r2SCAN meta-GGA run on Pt5Ru3 (space group Cmmm) finished: volume per atom = 15 A^3/atom
MACE-MPA-0 (machine-learned potential) run on O3Pb2Pd (space group Immm) finished: volume per atom = 16 A^3/atom
GGA-PBEsol run on Sr4CaCd (space group P4/mmm) finished: volume per atom = 43 A^3/atom
r2SCAN meta-GGA run on CuIrMo4TaW (space group Pmm2), +2% biaxial strain in the (010) plane finished: volume per atom = 16 A^3/atom
HSE06 hybrid DFT run on LaPtSbO6 (space group P-31c) finished: volume per atom = 14 A^3/atom
DFT-LDA run on C34H42N6NiS4 (space group P-1), at 2 GPa (remark: doubtful: the cell isn't fully relaxed) finished: volume per atom = 8 A^3/atom [measured: C34H42N6NiS4 (P-1) at ambient pressure: volume 10.96 Å³/atom (296 K, diffraction)]
EAM (force field) run on FeNi3Pd3Pt (space group Pmm2) finished: volume per atom = 13 A^3/atom
HSE06 hybrid DFT run on I2Yb (space group Pnnm) finished: volume per atom = 41 A^3/atom
HSE06 hybrid DFT run on AgScSe2 (space group P-3m1) finished: volume per atom = 22 A^3/atom
DFT-LDA run on Sr2HgGe (space group P4/mmm), P4/mmm order with 33% unlike pairs finished: volume per atom = 27 A^3/atom
GGA-PBEsol run on GeO4Si (space group I-4) finished: volume per atom = 15 A^3/atom
MACE-MPA-0 (machine-learned potential) run on GeSiTi (space group Fdd2) finished: volume per atom = 15 A^3/atom